DFT results

Compound	Symmetry	System	experiment	Functional	Remark	Result
YPt5As	P4/mmm	neutral Y vacancy, 28-atom cell	-	r2SCAN meta-GGA	-	mean outward shift of the defect site's first shell of neighbours -0.084 Å; largest shift of a host atom 0.102 Å
Rb2TiCl4Br2	I4/mmm	-	-	DFT (PBEsol)	-	shear modulus (Hill average) 6.86 GPa; Young's modulus (Hill average) 17.49 GPa; elastic constant C11 23.69 GPa; elastic constant C12 6.12 GPa; elastic constant C13 9.60 GPa
Cu2ZnAlSe4	#121	Ga incorporated on the Al sublattice, site fraction 1/4	-	HISS	-	density of states within about 0.4 eV of the Fermi level 0.390 states/eV per atom
Ca4Ag3Bi8	P-4m2	neutral Bi vacancy (site 1 of 4), 30-atom cell	-	BEEF-vdW	-	density of states within about 0.4 eV of the Fermi level 0.512 states/eV per atom
Mo2C	I4/mcm	-	Mo2C (phase not stated): band gap 0 eV (a metal, no gap)	r2SCAN meta-GGA	-	calculated band gap 0.0 eV
LaZrNO2	Pnma	P substituting for N, 1 in 8	undoped LaZrNO2 (Pnma): band gap 2.8 eV	r2SCAN meta-GGA	-	calculated widest gap near the Fermi level 1.936 eV; calculated gap between filled and empty levels 1.936 eV
SrMg8Zn4	#12	neutral Zn on the Mg site (12-fold site), 26 atoms per supercell	-	r²SCAN+D3(BJ)	doubtful	density of states within about 0.4 eV of the Fermi level 0.347 states/eV per atom
Sc5BiSe4	#71	neutral Se vacancy (site 2 of 2), 30 atoms per supercell	-	SOGGA11	-	density of states within about 0.4 eV of the Fermi level 0.600 states/eV per atom